DFT results

LaCrGe3 (P63/mmc) by DFT (PBE) -> N(E) within ~0.2 eV of E$_F$ 0.384 states/eV per atom, spin polarization near the Fermi level -47.80 %, largest atomic spin magnetic moment 1.467 Bohr magnetons; vs observed: ordered moment = 1.25 μB (hexagonal BaNiO3-type, for Cr)
Ba2PdHgO4 (P4/mmm) by DFT (PBEsol) -> unit-cell parameter a 3.971 Å, c 9.693 Å, mass per unit volume 7.016 g/cm3, mean distance to the closest neighbouring atom 2.176 Å
Hf$_2$TiS$_6$, 2D slab by DFT (PBEsol) -> directional harmonic mean hole mass ⟨1/m$_h$*⟩⁻¹ 0.201 m_e
B$_2$NAs (P$\bar{4}$m2) by DFT (PBEsol) -> single-crystal elastic constant C44 198.0 GPa, polycrystalline Poisson's ratio ν (Hill average) 0.172, Vickers hardness (empirical model) 26.18 GPa, v$_L$ (polycrystal) 9.495 km s⁻¹, isotropic aggregate V$_S$ 5.977 km s⁻¹, Θ$_D$ (elastic) 926.2 K